First-principles data

We ran r2SCAN on YCo4Si [P-6m2] (remark: doubtful: it includes the strain energy of another functional's geometry) and found that its formation energy is -0.31 eV per atom. We ran SevenNet-l3i5 (machine-learned potential) on Si2CO6 [C2] (at 2 GPa) and found that its volume is 10.5 Å³ per atom. We ran PBE on Mg2TiGeO6 [R3] (+1% (0001) biaxial strain) and found that its strain normal to the (0001) plane is -0.604 %. We ran PBE on rock-salt yttrium mononitride [Fm-3m] and found that its shear modulus (Hill average) is 120.9 GPa, its Young's modulus (Hill average) is 289.5 GPa, its elastic constant C11 is 314.5 GPa, its elastic constant C12 is 81.61 GPa and its elastic constant C44 is 124.0 GPa. We ran optB88-vdW on ZrMoN2 [P-6m2] and found that its volume is 13.1 Å³ per atom. We ran AM05 on alpha-Bi2O3 [P21/c] (+3% biaxial strain in the (010) plane, other dimensions held) and found that its electron effective mass is 0.72 electron masses. When Mg6SnS4Te3 [Immm] (+1% (001) biaxial strain) is calculated with PBEsol, the energy relative to the unstrained cell is 1.639 meV/atom and the mean in-plane stress, positive in tension is 1.203 GPa. We ran PBE on InGa4P5 [R3m] (at 0.5 GPa) and found that its volume is 22.0 Å³ per atom. We ran PBEsol on CdIn [Pmmn] (-4.5% (001) biaxial strain) and found that its lattice constant a is 3.076 Å, its lattice constant b is 4.206 Å, its lattice constant c is 7.077 Å, its density is 8.241 g/cm³, its mean distance to the nearest neighbour is 3.062 Å and its shortest distance from In to its first shell of neighbours is 3.076 Å. When silicon dioxide (SiO2) [C2] is calculated with revPBE (remark: doubtful), the hole mass (harmonic mean over directions) is 4.578 m_e. We ran r²SCAN+rVV10 on Co10Rh5Ni [Pm] and found that its calculated band gap is 0.00 eV. When SnSiO4 [C2] (under uniaxial strain of +3% in the [001] direction) is calculated with PBEsol, the volume is 18.5 Å³ per atom. We ran PBEsol on KLaHf2O6 [Fm-3m] and found that its formation energy is -3.31 eV per atom. We ran PBE+D3(BJ) on Zr2Br5Cl3 [P1] and found that its lattice constant a is 6.370 Å, its lattice constant b is 6.505 Å, its lattice constant c is 7.761 Å, its density is 3.710 g/cm³, its mean distance to the nearest neighbour is 2.490 Å and its shortest distance from Cl to its first shell of neighbours is 2.331 Å. When SiGe [P3m1] (+3.6% (0001) biaxial strain) is calculated with GFN1-xTB (tight binding), the energy relative to the unstrained cell is 26.79 meV/atom and the mean in-plane stress, positive in tension is 4.704 GPa. In the lab, Sb2Te3 (R-3m) shows a volume of 31.97 Å³/atom (302 K, diffraction). We ran SevenNet-l3i5+D3(BJ) (machine-learned potential) on antimony tritelluride (Sb2Te3) [R-3m] and found that its volume is 31.4 Å³ per atom.